First-principles data

We ran r²SCAN on Ac3O4I in P4/mmm and found that its unit-cell edge length a is 4.274 Å and its unit-cell edge length c is 10.17 Å. When the (100) surface of Hf4Fe in I4/m (3.8 Å film) is calculated with r²SCAN, the WF is 3.82 eV. When Au substituting for Co in B2 CoSi (with 12.5% gold) is calculated with GGA-PBEsol, the D(E) averaged from about 0.4 eV below to about 0.4 eV above E_F is 0.823 states/eV per atom, the spin polarization P close to the Fermi level is -12.04 %, the net magnetic moment of the simulation cell (spin only) is 1.136 μ_B and the highest spin magnetic moment among all atomic sites is 0.192 μ_B. We ran GGA-PBEsol on the (10-10) surface of Ta2Ni3Al in P63/mmc (4.2 Å film) and found that its WF is 4.24 eV. We ran r2SCAN+D3(BJ) on Ga2AlN3 in Pm and found that its theoretical widest DOS gap near the Fermi level E_F is 2.887 eV and its theoretical E_LUMO − E_HOMO is 2.887 eV. In the lab, Ga2AlN3 (alloy, P63mc) shows a band gap of 4.09 eV (film, photoluminescence peak). When Fe substituting for Al (site 1 of 7) in Co3Ni4Al7 in P4mm (with 7.14% iron) is calculated with r²SCAN (remark: doubtful: the cells may be in different spin or electronic states, so their differences needn't come from the stated change), the D(E) averaged from about 0.4 eV below to about 0.4 eV above E_F is 0.460 states/eV per atom and the net magnetic moment of the simulation cell (spin only) is 6.934 μ_B. When Au3CuIn2Sn6 in P-3m1 is calculated with PET-MAD-S 1.6 (machine-learned potential), the volume per atom is 24.1 A^3/atom. We ran HSE on a (100)-oriented slab of CaFe2SiP (t ≈ 8 Å, outermost Ca atoms replaced with Ba) (remark: doubtful) and found that its WF is 2.79 eV. When a neutral S-on-Sb antisite (site 3 of 4) in a sheet of Sb4STe5 (20-atom cell) is calculated with rev-vdW-DF2 (remark: doubtful), the WF is 5.11 eV. We ran GGA-PBEsol on La14YAl in P4/mmm and found that its D(E) averaged from about 0.4 eV below to about 0.4 eV above E_F is 1.438 states/eV per atom. When layered perovskite Sr2RuO4 is calculated with vdW-DF2, the D(E) averaged from about 0.4 eV below to about 0.4 eV above E_F is 0.483 states/eV per atom. We ran r2SCAN+D3(BJ) on FeSi-type PtAl and found that its D(E) averaged from about 0.4 eV below to about 0.4 eV above E_F is 0.182 states/eV per atom. When a neutral Cl-site vacancy (site 1 of 3) in Sr6CSeCl6 in P4/mmm (28-atom supercell, referenced to the pure elements) is calculated with vdW-DF2 (remark: doubtful: it includes the strain energy of another functional's geometry), the ΔE_f is 4.86 eV. When the (010) face of AgInTe2 in Pna21 (13.6 Å thin film) is calculated with r²SCAN, the theoretical band gap is 1.23 eV. In the lab, bulk AgInTe2 (chalcopyrite, I-42d) shows a band gap of 0.96 eV. We ran MACE-MPA-0 (machine-learned potential) on ZnInGeAs3 in Cm and found that its G_VRH is 22.31 GPa, its polycrystalline Young's modulus (Hill) is 59.07 GPa, its ν (Hill average) is 0.324, its aggregate compressional wave velocity V_P is 4.074 km/s, its transverse elastic wave velocity in the polycrystal is 2.079 km/s and its Debye temperature (elastic) is 235.3 K. When double perovskite Sr2AlSbO6 is calculated with GGA-PBEsol, the unit-cell edge length a is 7.775 Å.